Simulation summary

With HSE06@PBE, we obtain for ordered Ge1.5Sn1.5N4 (R3) a calculated E_g of 1.4 eV. Calculations on AsSb3 (Cm) with LDA (remark: doubtful) yield a N(E) within ~0.2 eV of E_F of 0.143 states/eV per atom. Calculations on an isolated sheet of ordered In0.5Ga0.5S (in-plane uniaxial ε = +3%, ⊥ shortest lattice translation, other dimensions kept constant) with MACE-MPA-0 (machine-learned potential) yield a strain-induced change in total energy of 5.363 meV per atom and an in-plane uniaxial stress (+ tensile, − compressive) of 1.777 N/m. Calculations on HgZnSe2 (P3m1) (-1.2% uniaxial strain along [1-100]) with PW91 yield a strain-induced change in total energy of 0.391 meV per atom and a uniaxial normal stress (compression negative) of -0.402 GPa. With PBEsol, we obtain for BST 50/50 (BaSrTi2O6) (Fm-3m) (+1% isotropic strain within the (001) plane) an average volume per atom of 12 Å³/atom. With vdW-DF, we obtain for GeBi2SeTe3 (R3m) an enthalpy of formation of -0.3 eV/atom. Calculations on VNbCN (P4/mmm) with PBEsol yield a lattice parameter a of 3.007 Å, a unit-cell edge length c of 4.323 Å, a mass per unit volume of 7.219 g/cm^3, an avg. NN distance r_NN of 2.126 Å, a minimum first-shell coordination distance d_min of V of 2.126 Å and a distance from V to its farthest first-shell neighbor of 2.161 Å. Calculations on PtAgCuAl (Pmmm) (-1.6% [010] uniaxial strain) with SevenNet-l3i5 (machine-learned potential) yield an average volume per atom of 15 Å³/atom. Calculations on Cd4HgSe5 (I-4m2) with PBEsol yield a lowest ω_opt(Γ) (< 0 if imaginary) of 23.24 1/cm. With PBE, we obtain for rock salt lithium chloride an average volume per atom of 17 Å³/atom. In the lab, it shows a volume of 17.00 Å³/atom (diffraction). With r2SCAN+rVV10, we obtain for WNbSe4 (P-6m2) a N(E) within ~0.2 eV of E_F of 0.436 states/eV per atom. Calculations on ordered W0.5Mo0.5O3 (P4/n) (+1.5% isotropic strain within the (001) plane) with HSE06@PBE yield a calculated E_g of 1.8 eV. With SevenNet-0 (machine-learned potential), we obtain for chromic arsenate (CrAsO4) (Cmcm) (remark: not the ground state) an average volume per atom of 12 Å³/atom. With PBE, we obtain for Pt3S2Se4 (Cm) (-1% uniaxial strain along [001]) a N(E) within ~0.2 eV of E_F of 0.173 states/eV per atom. Calculations on arsenic (As) (Pm-3m) with PBEsol yield an average volume per atom of 20 Å³/atom. In the lab, As (R-3m) shows a volume of 21.30 Å³/atom (4 K, diffraction). With GFN1-xTB (tight binding), we obtain for Sn7C (P-43m) (-4.5% isotropic strain within the (001) plane) a strain-induced change in total energy of -5.269 meV per atom and an average in-plane stress (tensile positive) of 0.516 GPa. With r2SCAN, we obtain for SnWO5 (Pmc21) (-1% uniaxial strain along [001]) a static k value of 8. Calculations on La2FeAlO6 (Fm-3m) (under 5 GPa) with vdW-DF2 yield a net magnetization of 0.5 μ_B/atom. Calculations on MgMnO3 (R-3) with PBE+U yield a net magnetization of 0.6 μ_B/atom. Calculations on NaCu3OS (R3m) with PBE yield a static k value of 8. With PET-OMat-S (machine-learned potential), we obtain for MnZnCo4S8 (F-43m) an arithmetic mean of the Voigt and Reuss shear moduli of 40.80 GPa, a modulus of elasticity (Hill average) of 106.2 GPa, a c11 of 122.4 GPa, a c12 of 72.16 GPa and a c44 of 56.48 GPa. With SCAN, we obtain for Zn2STe (P3m1) an average volume per atom of 24 Å³/atom. With PBEsol, we obtain for T′-samarium copper oxide (I4/mmm) a mass per unit volume of 8.085 g/cm^3, an avg. NN distance r_NN of 2.134 Å, a lattice parameter a of 3.869 Å, a unit-cell edge length c of 11.75 Å and a mean distance between the samarium site and the 4 closest atoms of 2.284 Å. Experiment gives it a = 3.91, c = 11.93 Å (tetragonal). Calculations on MgCu2 Laves phase with PBE+D3 yield a N(E) within ~0.2 eV of E_F of 0.409 states/eV per atom. Calculations on tetragonal LaVO4 (I41/amd) with PBEsol yield a calculated E_g of 3.0 eV. When LaVO4 (monoclinic monazite, P21/c) is measured, the band gap is 3.5 eV (powder). Calculations on Ta3WO8 (P2/m) with PET-OMat-S (machine-learned potential) (remark: doubtful: it relaxed to a cell whose proportions differ from the given one's by over 8%) yield a lowest ω_opt(Γ) (< 0 if imaginary) of 68.10 1/cm. Calculations on Sn3Ge6Si (R3m) with PW91 yield a N(E) within ~0.2 eV of E_F of 0.048 states/eV per atom. Calculations on PtAl7 (R-3m) with EAM (force field) (remark: doubtful: it relaxed to a cell whose proportions differ from the given one's by over 8%) yield a B_0 of 87 GPa. Calculations on Ag3Cu2AuSn2 (R3m) with MACE-MPA-0 (machine-learned potential) yield an enthalpy of formation of 0.1 eV/atom. Calculations on CSi3O8 (Fmm2) with MACE-MPA-0 (machine-learned potential) yield an average volume per atom of 16 Å³/atom. With PBEsol, we obtain for ordered Ge1.5Si1.5N4 (P-6) (-0.5% [0001] uniaxial strain) a strain averaged over the two transverse directions of 0.099 %. Calculations on strontium cerium oxide (SrCeO3) (P3m1) (-3% isotropic strain within the (0001) plane) with r2SCAN yield a strain-induced change in total energy of 22.70 meV per atom and an average in-plane stress (tensile positive) of -8.237 GPa.